Calculated properties

Ruddlesden-Popper Sr2SnO4 (I4/mmm), +2% biaxial strain in the (100) plane, other dimensions held by B3LYP -> theoretical band gap 4.52 eV [observed: unstrained Sr2SnO4 (Cmce): optical gap 4.6 eV (roughly, at an unstated temperature, by optical absorption)]
Pb2ZrTiO6 (P4mm), -1% uniaxial strain along [100] by PBE -> energy relative to the unstrained cell 0.262 meV/atom, uniaxial stress, positive in tension -0.817 GPa
iron sulfide Fe2S3 (R-3c), +1.5% uniaxial deformation along [0001] by PBEsol -> energy relative to the unstrained cell 1.540 meV/atom, uniaxial stress, positive in tension 2.441 GPa
Sm-Co-Zn-Sn compound Sm2CoZn4Sn (Cmcm) by PBE (remark: 4f levels left out) -> theoretical gap between filled and empty bands at the mesh's k-points, which can be wider than the band gap (0 if under 0.1 eV) 0.00 eV